Computed values

At the mBJ level, PbBi2SnO6 in R32 (at 7.5 GPa) shows a computed VBM–CBM gap of 1.37 eV.
According to GGA-PBEsol, RbBiO3 in Pm-3m has a bulk modulus K of 93 GPa.
At the EDIP (force field) level, silicon-XII (remark: doubtful: it relaxed to a cell whose proportions differ from the given one's by over 8%) shows a V/N of 18.5 Å3/atom. Experiment gives Si (Fd-3m) a volume of 20.02 Å³/atom (diffraction).
According to r²SCAN, InPS4 in I-4 (+0.75% (100) biaxial strain) has a lowest ω_opt(Γ) (< 0 if imaginary) of 81.95 cm^-1, an average high-frequency dielectric constant of 5.075 and a mean long-wavelength refractive index of 2.253. When unstrained InPS4 (I-4) is measured, the refractive index is 2.3495 (at 643.8 nm, in the basal plane).
At the EAM (force field) level, L10 NiCu in P4/mmm shows a lowest ω_opt(Γ) (< 0 if imaginary) of 184.3 cm^-1.
At the r²SCAN level, HfTiNb2C2N2 in P3m1 (+2% uniaxial strain along [11-20]) shows an a of 3.075 Å, a unit-cell parameter c of 10.67 Å, a theoretical density of 8.711 g/cc, a mean nearest-neighbor separation of 2.189 Å, a min. Hf–1NN distance of 2.225 Å and a longest Hf bond length in the first coordination shell of 2.292 Å.
At the SCAN level, Hf2TiVN4 in Cmmm (remark: doubtful) shows a computed VBM–CBM gap of 0.00 eV.
At the rVV10 level, SnZnO2 in P4mm (at 4.5 GPa) shows a m_e* of 0.48 m_0.